Simulation summary

Q: What does DFT (PBEsol) give for YLaSi2 (space group Pmc21) (on the lattice of CaLaSi2)?
A: The calculated band gap is 0.00 eV.

Task: estimate the r2SCAN meta-GGA result for MnFeZn4 (space group No. 123).
Answer: average volume per atom 13.6 A^3/atom

Q: What does DFT-LDA give for InGa2AlAs4 (space group No. 25) (under biaxial strain of +0.8% in the (001) plane)?
A: The calculated Eg^dir is 0.183 eV.

Q: What does DFT (PBEsol) give for Sr3Ca5N4Se (space group Cm)?
A: The θD^el is 262.2 K.

Task: estimate the DFT-LDA result for CCl4 (space group No. 121).
Answer: calculated Eg^dir 4.230 eV

Task: estimate the HSE06 hybrid DFT result for BaZnOSe (space group No. 186) (keeping the BaZnOS lattice).
Answer: calculated band gap 3.41 eV

Q: What does MEAM (force field) give for B20 PtAl (space group No. 198)?
A: The average volume per atom is 14.5 A^3/atom.

Q: What does OFR2 give for In2MnCdF6 (space group No. 225) (keeping the In2MnZnF6 lattice)?
A: The largest on-site spin moment is 4.482 Bohr magnetons.

Q: What does DFT (PBEsol) give for SrCaAgBi (space group No. 216)?
A: The longitudinal wave velocity of the polycrystalline aggregate is 3.299 km s⁻¹, the polycrystalline shear wave velocity is 1.899 km s⁻¹ and the θD^el is 204.4 K.

Task: estimate the DFT-LDA result for alpha-Rb2Te (space group Pnma).
Answer: ΔHf -1.12 eV/atom

Q: What does rMS-RPBEl give for Co2PtNi (space group No. 139) (remark: doubtful: it includes the strain energy of another functional's geometry)?
A: The ΔHf is -0.12 eV/atom.

In the lab, Ba2H3Br (P-3m1) shows a volume of 21.56 Å³/atom (diffraction).
Task: estimate the mBEEF result for Ba2H3Br (space group No. 164).
Answer: average volume per atom 22.8 A^3/atom

Task: estimate the MACE-MPA-0 (machine-learned potential) result for La3GaO (space group No. 123) (remark: doubtful: it relaxed to a cell whose proportions differ from the given one's by over 8%; without LO-TO splitting).
Answer: maximum zone-center phonon frequency (no LO-TO splitting) 254 cm^-1

Task: estimate the DFT (PBEsol) result for Sc3TiN4 (space group Cmmm).
Answer: lowest optical phonon frequency at Γ (imaginary shown as negative) 200.4 cm^-1, λep 0.294 and conduction-electron mean free path at room temperature 12.83 nm

Q: What does r2SCAN meta-GGA give for MgRh2O6 (space group No. 162)?
A: The ΔHf is -1.13 eV/atom.

Q: What does HSE06 hybrid DFT give for AgCuAl2 (space group No. 47)?
A: The calculated band gap is 0.00 eV.